Simulation summary

BiMg₂O₆Sb (R-3) | LDA | V/N: 13.2 Å³/atom
NiSbSn (Pmn2₁) | MS-PBEl | electronic density of states near the Fermi level (within about 0.2 eV): 0.314 states/eV per atom
Mg₂Na₂PSb (P4mm), 1 + 1 superlattice | r2SCAN | directionally averaged hole effective mass (harmonic mean): 0.495 m₀
GaHfMo (Imma) | PBEsol | electronic density of states near the Fermi level (within about 0.2 eV): 0.688 states/eV per atom | Hill-averaged shear modulus G_H: 85.39 GPa | Young's modulus (Voigt–Reuss–Hill average): 220.0 GPa | unscreened plasma energy averaged over polarisation directions: 4.418 eV | product of resistivity and electron mean free path, averaged over directions: 11.54 10⁻¹⁶ Ω m² | ν_H: 0.288
Mg₅O₆Zn (P4/mmm), at 4.5 GPa | r2SCAN | mean κ_lat (T = 300 K): 28.62 W m-1 K-1 | lattice thermal conductivity perpendicular to the c axis at 300 K: 33.17 W m-1 K-1 | lattice contribution to the c-axis thermal conductivity at 300 K: 19.51 W m-1 K-1 | average lattice thermal conductivity of the isotopically pure crystal at 300 K: 30.50 W m-1 K-1
C₃Ta₅V (P3m1) | MACE-MPA-0 (machine-learned potential) | bulk modulus B: 274 GPa
KTe₂Y (R3m) | r2SCAN (remark: without LO-TO splitting) | top zone-centre optical mode: 187 1/cm
Mn8CN (Fm-3m) | TPSS (remark: doubtful: it includes the strain energy of another functional's geometry) | heat of formation: 0.17 eV per atom
MnSnZn (P4/nmm) | HSE06 (remark: not the ground state) | bulk modulus B: 59 GPa
LiCl (P63mc) | PBEsol (remark: without LO-TO splitting) | top zone-centre optical mode: 368 1/cm [experiment: LiCl (Fm-3m): highest zone-centre phonon 201 cm⁻¹ (film, far-infrared transmission)]
C₃Nb₃TaW₂ (P3m1) | PET-MAD-S 1.6 (machine-learned potential) (remark: without LO-TO splitting) | top zone-centre optical mode: 620 1/cm
Al₃LaSi (I4mm) | PET-MAD-S 1.6 (machine-learned potential) | heat of formation: -0.44 eV per atom
TaWNb2P4 (Fmm2) | HSE06 | calculated energy gap: 0.00 eV
Pt₃W₂ (I4/mmm) | PBEsol (remark: without LO-TO splitting) | top zone-centre optical mode: 195 1/cm
Ir₂PtTi₃ (P4/mmm) | HISS+SOC | V/N: 14.8 Å³/atom
Al₃As₅B₂ (Imm2) | PET-MAD-S 1.6 (machine-learned potential) | bulk modulus B: 85 GPa
Cd₃Se₂Te (P3m1), +3% biaxial strain in the (0001) plane | PBEsol | strain-induced change in total energy: 12.55 meV atom⁻¹ | mean in-plane stress (negative in compression): 2.164 GPa
Ga2Te5 (I4/m) | r2SCAN | V/N: 32.8 Å³/atom
Ag₂AuMg₃Pd₆ (C2/m) | PET-OMAD-S (machine-learned potential) | heat of formation: -0.47 eV per atom
CuHfInPd (F-43m) | HSE03 | electronic density of states near the Fermi level (within about 0.2 eV): 0.307 states/eV per atom | Fermi-surface average of v_F: 5.982 10⁵ m/s | Hill-averaged shear modulus G_H: 45.72 GPa | Young's modulus (Voigt–Reuss–Hill average): 123.7 GPa | C11: 166.1 GPa | C12: 126.6 GPa
GeINaO₆ (P312) | PBEsol+D3(BJ) | static dielectric constant κ: 7.9
AlMo₇ (Cmmm) | PBEsol | intrinsic resistivity at 300 K: 24.8 μΩ cm
MgAs2 (I4122) | PBEsol | calculated energy gap: 0.72 eV
CSnTi₂ (R-3m) | MACE-MPA-0 (machine-learned potential) | heat of formation: -0.73 eV per atom